AlN (Fm-3m) (-2% biaxial strain in the (110) plane) was studied in MEAM (force field), where its cell volume per atom equals 8 Å3/atom. When unstrained AlN (P63mc) is measured, the volume is 10.43 Å³/atom (diffraction).

Within rigid-ion Morse (force field), brookite (TiO2) (shear strain of +4.5% between the [100] and [001] directions) is found to have a strain energy Es of 7.908 meV per atom and a τ_shear of 5.191 GPa.

RhPdZnGa (P4mm) was studied in DFT (PBEsol), where its cell volume per atom equals 14 Å3/atom.

Within DFT (PBEsol), InBSb2 (P-4m2) is found to have a cell volume per atom of 25 Å3/atom.

CaMg2Au3 (P4/mmm) was studied in r2SCAN meta-GGA, where its density of states within about 0.2 eV of the Fermi energy equals 0.342 states/eV per atom.

W4GaC2As (P-6m2, hexagonal) was studied in PET-OMAD-S (machine-learned potential) (remark: doubtful: the cell is unstable against strain in DFT), where its second-order elastic constant C44 equals 95.45 GPa, its polycrystalline Poisson's ratio ν (Hill average) equals 0.339, its polycrystalline longitudinal sound velocity equals 4.735 km/s, its S-wave velocity of the polycrystalline material equals 2.335 km/s and its ΘD (elastic) equals 329.7 K.

wolframite-type InVO4 (P2/c, monoclinic) (-1.5% biaxial strain parallel to (100)) was studied in DFT (PBEsol), where its strain energy Es equals 3.764 meV per atom and its direction-averaged in-plane stress σip (positive for tension) equals -3.707 GPa.

Within DFT (PBEsol), BaSr3Li4Sb4 (C2/m, monoclinic) is found to have a S-wave velocity of the polycrystalline material of 2.476 km/s and a ΘD (elastic) of 267.7 K.

3R-WS2 (R3m) (+1.2% biaxial strain in the (0001) plane) was studied in r²SCAN+D3(BJ), where its strain energy Es equals 4.812 meV per atom and its direction-averaged in-plane stress σip (positive for tension) equals 3.597 GPa.

Within MN15-L, ordered Hg0.5Zn0.5Se (Pmc21, orthorhombic) is found to have a direction-averaged hole mass mh (harmonic mean) of 0.189 mₑ.

Within r2SCAN meta-GGA, HfMoSn2S8 (C2/m, monoclinic) (+1.5% biaxial strain parallel to (010)) is found to have a density of states within about 0.4 eV of the Fermi energy of 0.434 states/eV per atom, a strain energy Es of 2.915 meV per atom and a direction-averaged in-plane stress σip (positive for tension) of 1.367 GPa.

OsPdP (F-43m) (on the lattice of OsPdAs) was studied in HSE06 hybrid DFT, where its density of states within about 0.2 eV of the Fermi energy equals 0.339 states/eV per atom and its Fermi-surface average of vF equals 9.048 10⁵ m/s.

Within HSE06 hybrid DFT, orthorhombic Ba2In2O5 is found to have a calculated lowest direct band-gap energy E_dir of 2.203 eV. Measurements on it find an optical gap of 2.94 eV (at an unstated temperature, by diffuse reflectance spectroscopy, on a polycrystal).

CaCu (R-3m) was studied in DFT (PBEsol), where its density of states within about 0.2 eV of the Fermi energy equals 0.593 states/eV per atom, its Drude plasma frequency for light polarized along c equals 4.530 eV, its ρ0λ averaged over transport directions equals 13.60 10⁻¹⁶ Ω m², its in-plane ρλ product equals 12.86 10⁻¹⁶ Ω m² and its c-axis resistivity–mean free path product equals 15.39 10⁻¹⁶ Ω m².

K2BaSrI6 (R3, rhombohedral) (-0.5% biaxial strain parallel to (0001)) was studied in DFT (PBEsol), where its min. optical phonon freq. at Γ (imag. as negative) equals 24.18 cm^-1, its average electronic part of the relative permittivity equals 3.186, its n_avg (long-wavelength limit, mean over directions) equals 1.785 and its optical birefringence (extraordinary minus ordinary) equals 0.001.

Within SevenNet-l3i5 (machine-learned potential), Sr2CuS3 (Immm, orthorhombic) is found to have a heat of formation of -1.4 eV per atom.